Simulation summary

InRh$_3$ (P6$_3$/mmc, No. 194)
functional: DFT (PBEsol)
phonon-limited resistivity at 300 K: 17 μΩ cm

CaInLi$_2$ (Fm$\bar{3}$m, No. 225), on the lattice of CaAu2In
functional: r2SCAN meta-GGA
phonon-limited resistivity at 300 K: 31 μΩ cm

Pd$_2$PtZr (P4/mmm, No. 123)
functional: r2SCAN meta-GGA
phonon-limited resistivity at 300 K: 14 μΩ cm

InIrRhTa (I$\bar{4}$m2, No. 119)
functional: DFT (PBEsol)
phonon-limited resistivity at 300 K: 36 μΩ cm

As$_2$BaNbNi (I$\bar{4}$m2, No. 119)
functional: r2SCAN meta-GGA
phonon-limited resistivity at 300 K: 127 μΩ cm

NbW2Sb (P42/mmc), constrained to the Ta2NbSb lattice
functional: r2SCAN meta-GGA
phonon-limited resistivity at 300 K: 32 μΩ cm

CoGa2 (P4/mmm), +2% biaxial strain in the (110) plane, other dimensions held
functional: r2SCAN meta-GGA
phonon-limited resistivity at 300 K: 11 μΩ cm

Ti2CGe (R3m)
functional: DFT (PBEsol)
phonon-limited resistivity at 300 K: 16 μΩ cm
expt.: Ti2CGe (MAX phase): resistivity 30 μΩ cm (300 K, residual resistivity ratio 3.2)

AlCNbZr (P$\bar{6}$m2, No. 187)
functional: r2SCAN meta-GGA
phonon-limited resistivity at 300 K: 40 μΩ cm

GeTi$_3$ (Cmcm, No. 63)
functional: r2SCAN meta-GGA
phonon-limited resistivity at 300 K: 55 μΩ cm

AsN$_2$SbZr$_4$ (P$\bar{6}$m2, No. 187)
functional: DFT (PBEsol)
phonon-limited resistivity at 300 K: 34 μΩ cm

Y6Al2C (Fm-3m), on the lattice of Y6Al2O
functional: r2SCAN meta-GGA
phonon-limited resistivity at 300 K: 72 μΩ cm

AlSiTa (Fdd2, No. 43)
functional: r2SCAN meta-GGA
phonon-limited resistivity at 300 K: 19 μΩ cm

CaGaPdSr (Amm2, No. 38)
functional: r2SCAN meta-GGA
phonon-limited resistivity at 300 K: 24 μΩ cm

PdPtGe (P63mc)
functional: DFT (PBEsol)
phonon-limited resistivity at 300 K: 8 μΩ cm

TaMo2 (P4/nmm)
functional: DFT (PBEsol)
phonon-limited resistivity at 300 K: 5 μΩ cm

trigonal BaSi$_2$ (P$\bar{3}$m1, No. 164), -0.8% uniaxial strain along [11-20]
functional: r2SCAN meta-GGA
phonon-limited resistivity at 300 K: 32 μΩ cm

B$_2$CLuNi$_2$ (I4/mmm, No. 139)
functional: r2SCAN meta-GGA
phonon-limited resistivity at 300 K: 47 μΩ cm
expt.: resistivity 36 μΩ cm (single crystal, 300 K, dc transport)

C$_2$InSeZr$_4$ (P$\bar{6}$m2, No. 187)
functional: r2SCAN meta-GGA
phonon-limited resistivity at 300 K: 19 μΩ cm

HfRuZr (I4mm, No. 107)
functional: r2SCAN meta-GGA
phonon-limited resistivity at 300 K: 27 μΩ cm

HfOZr (P3m1, No. 156), +1.2% shear strain between [0001] and [1-100]
functional: DFT (PBEsol)
phonon-limited resistivity at 300 K: 24 μΩ cm

ZrNbVN3 (Cm), on the lattice of TaNbVN3
functional: r2SCAN meta-GGA
phonon-limited resistivity at 300 K: 36 μΩ cm

Ge$_6$NbTi$_2$ (C222, No. 21)
functional: DFT (PBEsol)
phonon-limited resistivity at 300 K: 19 μΩ cm

MgRhZn (I4mm, No. 107)
functional: r2SCAN meta-GGA
phonon-limited resistivity at 300 K: 10 μΩ cm

Pt$_3$Zn$_5$ (Cmmm, No. 65)
functional: r2SCAN meta-GGA
phonon-limited resistivity at 300 K: 11 μΩ cm

TaRuNiCu (I-4m2)
functional: DFT (PBEsol)
phonon-limited resistivity at 300 K: 19 μΩ cm

AgGe$_2$Zr (P4/nmm, No. 129)
functional: r2SCAN meta-GGA
phonon-limited resistivity at 300 K: 30 μΩ cm

BaSrTiNbO6 (F-43m), on the lattice of BaSrZrNbO6
functional: r2SCAN meta-GGA
phonon-limited resistivity at 300 K: 40 μΩ cm

Al$_3$CoNiRu (P3m1, No. 156)
functional: DFT (PBEsol)
phonon-limited resistivity at 300 K: 9 μΩ cm

ScMo5 (Cmmm)
functional: DFT (PBEsol)
phonon-limited resistivity at 300 K: 8 μΩ cm

fcc Pd, +1.6% uniaxial strain along [111]
functional: DFT (PBEsol)
phonon-limited resistivity at 300 K: 8 μΩ cm
expt.: unstrained Pd (Fm-3m): resistivity 10.54 μΩ cm (polycrystal, 293 K, handbook value)

Mo5Sn (Cmmm)
functional: r2SCAN meta-GGA
phonon-limited resistivity at 300 K: 38 μΩ cm